Calculated properties

r2SCAN0 run on cubic La2O3 finished: theoretical Eg = 5.9 eV [experiment: La2O3 (C-form, Ia-3): optical gap = 5.6 eV (film, onset of strong absorption, UV absorption edge)]
HSE06 run on pyrochlore Y2Ti2O7 [Fd-3m, cubic], at the r²SCAN equilibrium geometry finished: theoretical Eg = 4.5 eV
B3LYP run on CsDyCdSe3 [Cmcm, orthorhombic], structure from r2SCAN with the rVV10 vdW correction (remark: 4f levels left out) finished: theoretical Eg = 3.5 eV [experiment: band gap = 2.57 eV (single crystal, (010) face)]
r2SCANh run on K2ReH9 [P-62m, hexagonal], at the r²SCAN equilibrium geometry finished: theoretical Eg = 6.4 eV
HSE06, corrected for spin-orbit coupling run on Ag5IO6 [R-3c, rhombohedral] finished: theoretical Eg = 1.1 eV [experiment: band gap = 1.4 eV (optical)]
an optimally tuned hybrid with spin-orbit coupling run on CdMoTeO6 [P-421m, tetragonal], structure from r2SCAN with the rVV10 vdW correction finished: theoretical Eg = 4.9 eV [experiment: band gap = 3.59 eV (tetragonal)]
HSE06+D3 run on Cs3Sb2I9 [P-3m1, trigonal] finished: theoretical Eg = 1.8 eV [experiment: band gap = 2.05 eV (layered perovskite)]
r2SCAN0 run on Cs2AgBiBr6 [Fm-3m], on the r2SCAN+rVV10 structure finished: theoretical Eg = 3.0 eV [experiment: band gap = 2.19 eV (double perovskite)]
LAK run on orthorhombic perovskite NaOsO3 finished: theoretical Eg = 1.1 eV [experiment: band gap = 0.1 eV (extrapolated to 0 K, by optical conductivity)]
LDA run on MgFe2O4 [Imma] finished: theoretical Eg = 0.0 eV
r2SCANh run on garnet-type Co3Al2Si3O12 finished: theoretical Eg = 4.1 eV
LC-ωPBE run on Nd2Te3 [Pnma, orthorhombic], structure from r2SCAN with the rVV10 vdW correction (remark: 4f levels left out) finished: theoretical Eg = 4.3 eV [experiment: Nd2Te3 (phase not stated): band gap = 0.8 eV]
BLYP run on scheelite-type CaMoO4 [I41/a] finished: theoretical Eg = 3.3 eV [experiment: band gap = 3.79 eV (tetragonal scheelite, powder, UV-vis diffuse reflectance)]
DD-r2SCANH with spin-orbit coupling run on B1 RbI, structure from r2SCAN with the rVV10 vdW correction finished: theoretical Eg = 6.2 eV [experiment: band gap = 6.1 eV (rocksalt)]
TASK run on Pb5S2I6 [C2/m], on the r2SCAN+rVV10 structure finished: theoretical Eg = 2.8 eV [experiment: band gap = 1.73 eV (diffuse reflectance)]
DD-RSH-CAM with spin-orbit coupling run on B20 OsSi, at the r²SCAN equilibrium geometry finished: theoretical Eg = 0.5 eV [experiment: band gap = 0.34 eV (cubic)]